Calculated properties

YScIn2N4 [R-3m], neutral Sc-on-Y antisite, 32-atom cell / LAK / calculated widest gap near the Fermi level: 2.488 eV / calculated gap between filled and empty levels: 2.488 eV
SiGe5N8 [R-3m], neutral N vacancy (next to 4 Ge), 28-atom cell / AM05 / calculated widest gap near the Fermi level: 0.701 eV / calculated gap between filled and empty levels: 0.000 eV
MgZnO2 [R-3m], neutral Zn vacancy, 52-atom cell / DFT (r2SCAN) / calculated widest gap near the Fermi level: 3.543 eV / calculated gap between filled and empty levels: 0.000 eV; vs experiment: Mg0.5Zn0.5O (alloy): band gap 4.5 eV (film)
WSSe [Cm, No. 8], arsenic on the selenium site (site 4 of 4), As doping level: 12.5% / PBE+D3(BJ) / calculated widest gap near the Fermi level: 0.735 eV / calculated gap between filled and empty levels: 0.000 eV; vs experiment: WSSe (P3m1): optical gap 1.84 eV (film, 1 layer, photoluminescence band centre)